First-principles data

SrSe in P63/mmc by r²SCAN (remark: without LO-TO splitting) -> top zone-centre optical mode 184 cm-1
tetragonal CoLaAs in I4_1md by HSE (remark: without LO-TO splitting) -> top zone-centre optical mode 250 cm-1
paramontroseite vanadium(IV) oxide, +2% biaxial strain in the (001) plane by PBEsol+U -> theoretical band gap 0.00 eV; vs observed: unstrained VO2 (P21/c): band gap 0.6 eV (298 K)
La2Co4SbAs3 in Amm2 by SevenNet-0 (machine-learned potential) -> K0 75 GPa
cubic GaBa3O in Pm-3m by DFT-LDA -> K0 41 GPa
tetragonal TaK3O8 in I-42m, on the lattice of Rb3TaO8 by PBE0@PBE -> theoretical band gap 6.20 eV
monoclinic PdTeSe in P2_1/m by SCAN -> ΔHf -0.36 eV per atom
tetragonal Mn3HfP2 in I4mm, on the lattice of HfTi3P2 by GGA-PBEsol -> lowest q = 0 optical phonon frequency ν_opt (minus sign if imaginary) 90.35 cm-1
tetragonal MgSr2BaO in P4/mmm by r²SCAN -> lowest q = 0 optical phonon frequency ν_opt (minus sign if imaginary) 15.53 cm-1
trigonal Pb3Sn3Si2 in P3m1, +1% biaxial strain in the (0001) plane by WC -> density of states within about 0.2 eV of the Fermi energy 0.216 states/eV per atom
hexagonal titanium(IV) selenide in P6_3mc, -1.6% biaxial strain in the (0001) plane by rVV10 -> cell volume per atom 22.4 Å3/atom; vs observed: unstrained TiSe2 (P-3m1): volume 21.80 Å³/atom (diffraction)
monoclinic GaAlSb2O8 in P2, +0.5% biaxial strain in the (001) plane by r²SCAN (remark: without LO-TO splitting) -> top zone-centre optical mode 787 cm-1
orthorhombic VW3C4 in Cmm2 by PET-MAD-S 1.6 (machine-learned potential) -> GH 247.4 GPa, Young's modulus (Voigt–Reuss–Hill average) 587.5 GPa, Poisson's ratio νH in the Hill approximation 0.187, aggregate compressional wave velocity VP 6.961 km/s, isotropic aggregate VS 4.318 km/s, elastic-constant Debye temperature TD 654.1 K
tetragonal Ta2ZrSi2 in P4/mbm by GGA-PBEsol -> density of states within about 0.2 eV of the Fermi energy 0.246 states/eV per atom, GH 123.5 GPa, Young's modulus (Voigt–Reuss–Hill average) 305.6 GPa, second-order elastic constant C11 377.0 GPa, second-order elastic constant C12 87.83 GPa, second-order elastic constant C13 127.4 GPa
cubic CdMg3 in Pm-3m by r2SCAN+rVV10+SOC -> density of states within about 0.2 eV of the Fermi energy 0.380 states/eV per atom
Rh2CdAu3Zn6 in I4mm by r²SCAN -> density of states within about 0.4 eV of the Fermi energy 0.254 states/eV per atom, highest Γ-point phonon frequency of the simulation cell 236.8 cm-1, ΔH_mix relative to RhAu2Zn3 (P4/mmm) and RhCd2Zn3 (P4/mmm) -12.16 meV/atom
trigonal Cd2CsRbAs2 in P-3m1 by HSE -> lowest q = 0 optical phonon frequency ν_opt (minus sign if imaginary) 35.95 cm-1
2H-barium nickel trioxide in P6_3/mmc by DFT-LDA -> theoretical band gap 1.09 eV
t-hafnium(IV) oxide, -2.4% biaxial strain in the (100) plane by r²SCAN -> energy difference ΔE with respect to the unstrained lattice 13.15 meV/atom, mean in-plane stress (negative in compression) -8.324 GPa
HfV2C2N in P3m1 by GGA-PBEsol -> K0 288 GPa
hexagonal Ga5CuZr3 in P-62m by PET-OMat-S (machine-learned potential) -> GH 53.71 GPa, Young's modulus (Voigt–Reuss–Hill average) 137.6 GPa, second-order elastic constant C11 161.8 GPa, second-order elastic constant C12 78.68 GPa, second-order elastic constant C13 73.11 GPa, second-order elastic constant C33 168.3 GPa
monoclinic CrTiAg2S4 in P2/m, on the lattice of Na2TiCrS4 by r²SCAN -> net magnetic moment μ 0.50 μ_B/atom
CaS3 in Aea2, -1.5% biaxial strain in the (001) plane by r²SCAN -> distance from S to its farthest first-shell neighbor 2.072 Å, strain perpendicular to the (001) plane 1.631 %
tetragonal LaLiS2 in I4_1/amd by r²SCAN -> harmonic average of the effective mass of holes over crystal directions 1.004 mₑ